Computed values

Formula	Space group	Case	measured	Method	Calculated bandgap [eV]
trigonal ZnI2 (zinc(II) iodide)	P-3m1	-	ZnI2 (I41/acd): band gap 4.75 eV	DFT-LDA	1.7
AgAlSe2	P-4m2	-	AgAlSe2 (I-42d): band gap 2.7 eV (powder, diffuse reflectance)	B1WC	1.7
NaInCl4	I-4	-	-	DSH	7.7
IrZn6	Fm-3m	-	-	HSE	0.0
monoclinic Li3PSSe3	Cm	-	-	evGW@r²SCAN	4.4
hexagonal LaSiZn	P-6m2	+3% biaxial strain in the (0001) plane, other dimensions held	-	HSE	0.0
NaSrZnBi	F-43m	-	-	HSEsol	0.4
monoclinic GeSiTi	C2/m	on the lattice of MoGeSi	-	HSE	0.0
Sr2Mg4Pt2SnPb	Amm2	-	-	HSE03	0.0
orthorhombic Si3Ti2V	Amm2	at 4 GPa	-	DFT-LDA	0.0
Sr2ZnCuO4	Amm2	-	-	BLYP	0.0
trigonal HgS2Sn	P3m1	+1.5% uniaxial strain along [11-20], other dimensions held	-	B3LYP	1.1
SnHfO3	R3m	-4.5% biaxial strain in the (0001) plane	-	GGA-PBEsol	2.5
tetragonal AlHf2Ti	P4/mmm	-	-	HSE	0.0
LiNbO3-type zinc tin trioxide	R3c	+4.5% uniaxial strain along [1-100]	unstrained ZnSnO3 (R3c): band gap 3.4 eV	HSE	2.9
monoclinic Ag3Co3S5Se	Cm	-	-	B3PW91	1.4